DFT results

Al3AsP2 (No. 156)
functional: GFN1-xTB (tight binding)
shear modulus (Hill average): 34.53 GPa
Young's modulus (Hill average): 88.82 GPa
elastic constant C11: 123.6 GPa
elastic constant C12: 46.44 GPa
elastic constant C13: 38.01 GPa
elastic constant C33: 131.4 GPa

Al2GaInN4 (No. 82), P = 10 GPa
functional: PBEsol
lattice constant a: 4.490 Å
lattice constant c: 8.897 Å
density: 5.454 g/cm³
mean distance to the nearest neighbour: 1.902 Å

TlCuO (Cmcm)
functional: SevenNet-0 (machine-learned potential)
remark: doubtful: it relaxed to a cell whose proportions differ from the given one's by over 8%
volume: 19.8 Å³/atom

elpasolite F6FeKRb2
functional: r²SCAN
net moment: 0.50 μB/atom

calcite-type scandium borate, P = 3 GPa
functional: PBE
calculated smallest direct gap: 4.214 eV

iron(II) selenide (FeSe) (No. 186)
functional: rev-vdW-DF2
volume: 16.2 Å³/atom
measured: FeSe (P4/nmm): volume = 19.66 Å³/atom (295 K, diffraction)

Cd2Hg2O3Te (No. 123)
functional: MACE-MPA-0 (machine-learned potential)
remark: without LO-TO splitting
top optical phonon: 596 cm-1

face-centered cubic gold, biaxially strained by +0.8% in the (001) plane
functional: LDA
density of states within about 0.2 eV of the Fermi level: 0.282 states/eV per atom
mean Fermi velocity: 13.43 10⁵ m/s
energy relative to the unstrained cell: 0.231 meV/atom
mean in-plane stress, positive in tension: 0.399 GPa

ordered Ta1.5Nb1.5Si2 (No. 38), biaxially strained by +1.6% in the (001) plane
functional: PBE
longest distance from Ta to its first shell of neighbours: 2.724 Å
strain normal to the (001) plane: -1.136 %

Sc2GaAlO6 (Cm)
functional: PW91
remark: doubtful: it includes the strain energy of another functional's geometry
energy of formation: -2.92 eV/atom

lithium niobate (LiNbO3) (No. 33), +2.4% (001) biaxial strain, out-of-plane dimension fixed
functional: HSE06@PBE
calculated smallest direct gap: 4.949 eV
measured: unstrained LiNbO3 (R3c): smallest direct gap = 3.8 eV (single crystal, optical absorption)

YVO3 (P63/mmc)
functional: r²SCAN
density of states within about 0.2 eV of the Fermi level: 0.304 states/eV per atom
spin polarisation near the Fermi level: 99.07 %
largest spin moment on one atom: 1.860 μB
measured: YVO3 (distorted perovskite, below 71 K, Pnma): ordered moment = 1.6 μB (for V, neutron scattering)

Li2TaNbO6 (R-3)
functional: PBE
hole mass (harmonic mean over directions): 1.847 m_e

diruthenium phosphide (Ru2P) (No. 62), biaxially strained by -1% in the (001) plane
functional: SevenNet-l3i5 (machine-learned potential)
volume: 13.5 Å³/atom
measured: unstrained Ru2P (Pnma): volume = 13.09 Å³/atom (diffraction)

RuNiPtAl2 (I4mm)
functional: WC
remark: doubtful: it includes the strain energy of another functional's geometry
energy of formation: -0.30 eV/atom

Ag2Cu5Mn3 (No. 123), keeping the Mn3Ag2Zn5 lattice
functional: rSCAN
density of states within about 0.2 eV of the Fermi level: 0.431 states/eV per atom
spin polarisation near the Fermi level: -32.43 %
largest spin moment on one atom: 3.823 μB